Simulation summary

MGGAC run on ordered In0.75Al0.25P in I-42m finished: calculated widest gap near the Fermi level = 2.359 eV, calculated gap between filled and empty levels = 2.359 eV [experiment: In0.75Al0.25P (alloy, P63mc): band gap = 2.05 eV (nanostructure, 300 K, cathodoluminescence)]